Simulation summary

Calculations on trigonal S1 Se7 Ti3 W1 in P3m1, #156 with GFN1-xTB (tight binding) (remark: doubtful: it relaxed to a cell whose proportions differ from the given one's by over 8%; without LO-TO splitting) yield a highest optical phonon frequency at Γ of 313 1/cm. Calculations on ZrSiS in P4/nmm (+1.2% biaxial strain in the (001) plane) with DFT (PBEsol) (remark: without LO-TO splitting) yield a highest optical phonon frequency at Γ of 348 1/cm. In the lab, unstrained ZrSiS (tetragonal PbFCl-type, P4/nmm) shows a highest zone-centre phonon of 347 cm⁻¹ (single crystal, 300 K, Raman spectroscopy). Calculations on MnRuCo2Ni4 in Pmm2 with PET-OMat-S (machine-learned potential) (remark: without LO-TO splitting) yield a highest optical phonon frequency at Γ of 269 1/cm. With DFT-LDA, we obtain for hexagonal S4 Ta1 W1 in P-6m2, #187 (remark: without LO-TO splitting) a highest optical phonon frequency at Γ of 424 1/cm.